Simulation summary

Q: What does r²SCAN give for Co$_{4}$ZnSi$_{3}$ [R3]?
A: The formation enthalpy is -0.34 eV atom⁻¹.

Q: What does r²SCAN+U give for Cu$_{5}$O$_{2}$(AsO$_{4}$)$_{2}$ [P-1]?
A: The lowest optical phonon frequency is 77 cm⁻¹.

Task: estimate the r²SCAN result for Li2ZnSiTe4 [I-42m].
Answer: bulk modulus K 32 GPa

Task: estimate the r²SCAN+DMFT at 600 K with a fixed double counting, paramagnetic, with an assumed rate for phonons result for Fe$_{3}$GaAl [R-3m].
Answer: paramagnetic-state thermoelectric power at 600 K from dynamical mean-field theory -6 μV K⁻¹

Q: What does r²SCAN give for strontium dialuminate (SrAl$_{4}$O$_{7}$) [Pnma]?
A: The average volume per atom is 13.8 A^3/atom.
Experimentally, SrAl4O7 (C2/c) has a volume of 13.03 Å³/atom (diffraction).

Q: What does GGA-PBEsol give for Sc$_{4}$GeS$_{2}$ [I4/mmm]?
A: The electron-phonon resistivity at 300 K is 34.6 μΩ cm.

Task: estimate the G0W0@r²SCAN result for Mg$_{3}$Te$_{2}$Se [Cc].
Answer: calculated G0W0 band gap to which the spectrum is shifted 4.05 eV and quasi-particle gap from single-shot GW 4.05 eV

Q: What does HSE06 give for Cs$_{2}$SnAs$_{2}$ [Ibam]?
A: The calculated band gap is 1.68 eV.

Q: What does DD-r²SCANH with spin-orbit coupling give for Ba$_{3}$Ge$_{2}$As$_{4}$ [P2$_{1}$/c]?
A: The calculated band gap is 1.39 eV.

Q: What does r²SCANh give for Ti$_{2}$SnO$_{6}$ [P-31m]?
A: The electronic dielectric constant is 5.24, the lowest optical phonon frequency ω$_{opt}$(Γ) is -25 cm⁻¹ and the highest optical phonon frequency for q → 0 including the nonanalytic term is 790 cm⁻¹.

Q: What does AMSET (on r²SCAN's bands) give for Cd3CrO6 [P-1]?
A: The electron mobility in the photodiode is 2.2 cm² V⁻¹ s⁻¹ and the hole mobility in the photodiode is 2.6 cm² V⁻¹ s⁻¹.

Q: What does r²SCAN give for YWN$_{2}$ [Pnma]?
A: The phonon mean free path at 50% cumulative lattice thermal conductivity at 300 K (BTE, r2SCAN) is 54.2 nm and the Γ$_{4ph}$/Γ$_{total}$ of heat-carrying phonons at 300 K (r2SCAN, BTE) is 2.8 %.

Task: estimate the r²SCAN result for B2 ScCu [Pm-3m].
Answer: modulus of elasticity in shear 45 GPa and E 116 GPa

Task: estimate the r²SCAN+rVV10 result for Gd4Te7 [P-4m2] (remark: without scattering by electrons or spins; metallic, and in good metals electrons carry most of the heat; the lattice part leaves out scattering by electrons, so may be too high).
Answer: lattice thermal conductivity along the a axis at 300 K from the Boltzmann transport equation with r2SCAN 3.32 W/mK, phonon thermal conductivity along b at 300 K from r²SCAN Boltzmann transport calculations 3.32 W/mK, c-axis κ$_{lat}$ at 300 K from first-principles Boltzmann transport (r²SCAN) 1.73 W/mK, Tr(κ$_{L}$)/3 of the isotopically pure material at 300 K (BTE, r2SCAN functional) 2.84 W/mK and r2SCAN-BTE phonon thermal conductivity at 300 K, maximised over all directions 3.32 W/mK

Q: What does phonons alone in r²SCAN, at 300 K give for Sc$_{3}$NbPd$_{12}$ [P4/mmm]?
A: The conduction-electron mean free path at 300 K calculated with r2SCAN plus any correction for spin-orbit interaction is 25.5 nm and the phonon contribution to the electrical resistivity at 300 K is 12.06 μΩ cm.

Q: What does r²SCAN give for CaF2 [Pnma]?
A: The r2SCAN-BTE phonon thermal conductivity at 300 K, maximised over all directions is 2.90 W/mK.

Task: estimate the HSE06 result for RhGeS [P2$_{1}$/c].
Answer: calculated E$_{g}$ (direct) 0.75 eV

Q: What does r²SCAN give for PtAu [P4/mmm]?
A: The average volume per atom is 16.3 A^3/atom.

Q: What does HSE06 with independent particles give for Mg$_{2}$Ge$_{3}$O$_{8}$ [C2/m] (wavelength: 589)?
A: The HSE06 absorption coefficient at 589 nm is 0 per μm, the electronic dielectric constant ε$_{∞}$ (HSE06, IPA) is 3.12 and the Abbe number from the HSE06 band structure is 60.3.

Task: estimate the r²SCAN+rVV10 result for In$_{3}$SnI$_{5}$ [P2$_{1}$2$_{1}$2$_{1}$].
Answer: average volume per atom 37.3 A^3/atom

Q: What does r²SCAN give for SrSn$_{3}$S$_{4}$ [R3m]?
A: The calculated density is 4.33 g/cm^3, the energy relative to the most stable decomposition products is 35 meV per atom and the E$_{coh}$ per atom is 3.88 eV atom⁻¹.

Q: What does PBEsol, with HSE06's band energies give for InAlO$_{3}$ [P6$_{3}$/mmc]?
A: The hole momentum relaxation time is 10 fs, the c-axis hole mobility (tetragonal, trigonal or hexagonal crystal) is 15 cm² V⁻¹ s⁻¹, the μ$_{p}$ along the axis of maximum hole mobility, from full matrix elements is 15 cm² V⁻¹ s⁻¹, the thermopower magnitude at a hole density of 10¹⁸ cm⁻³ from the same model is 660 μV K⁻¹, the hole DOS effective mass from the HSE06 band structure is 5.84 m0 and the μ$_{e}$ ⊥ c (tetragonal, trigonal or hexagonal) is 330 cm² V⁻¹ s⁻¹.

Task: estimate the r²SCAN+rVV10 result for the (103) surface of Cd4TeSe2S [I-42m].
Answer: γ$_{surf}$ 0.61 J/m2

Q: What does phonons alone in r²SCAN, at 300 K give for Sn$_{4}$As$_{3}$ [R-3m]?
A: The electron mean free path λ at 300 K (r2SCAN) is 8.5 nm.

Q: What does GGA-PBEsol give for the (31-1) surface of Sc5O7 [C2/m]?
A: The γ$_{surf}$ is 1.22 J/m2.

Q: What does r²SCAN give for Ca$_{6}$MgAg$_{2}$ [Immm]?
A: The net magnetic moment μ is 0.00 Bohr magnetons per atom.

Q: What does TASK give for AgAlSnSe4 [I-4]?
A: The excess of the minimum direct energy gap over E$_{g}$ (DFT, TASK functional) is 0.00 eV.

Q: What does r²SCAN give for Ti$_{2}$InC MAX phase?
A: The modulus of elasticity in shear is 107 GPa and the E is 254 GPa.

Task: estimate the r²SCAN+rVV10 result for RhTh$_{3}$Te$_{2}$ [C2/m].
Answer: average volume per atom 30.2 A^3/atom

Task: estimate the r²SCAN result for Sn$_{2}$Te$_{5}$ [C2/m].
Answer: bulk modulus K 27 GPa

Q: What does r²SCAN give for Ti$_{3}$Pd$_{2}$ [P4/mmm]?
A: The bulk modulus K is 152 GPa.

Q: What does Boltzmann equation in r²SCAN give for Bi$_{6}$SeO$_{12}$ [R-3]?
A: The off-diagonal share of the lattice thermal conductivity at 300 K from r2SCAN Boltzmann transport is 26.19 %, the r2SCAN Boltzmann-transport lattice thermal conductivity anisotropy (highest/lowest direction) at 300 K is 1.69, the minimum principal component of κ$_{ph}$(300 K) from the BTE at the r²SCAN level is 1.37 W/mK, the mean relative phonon linewidth at 300 K (BTE, r2SCAN) is 4.75 % and the directionally averaged lattice contribution to the thermal conductivity at 300 K (DFT, r2SCAN) is 1.68 W/mK.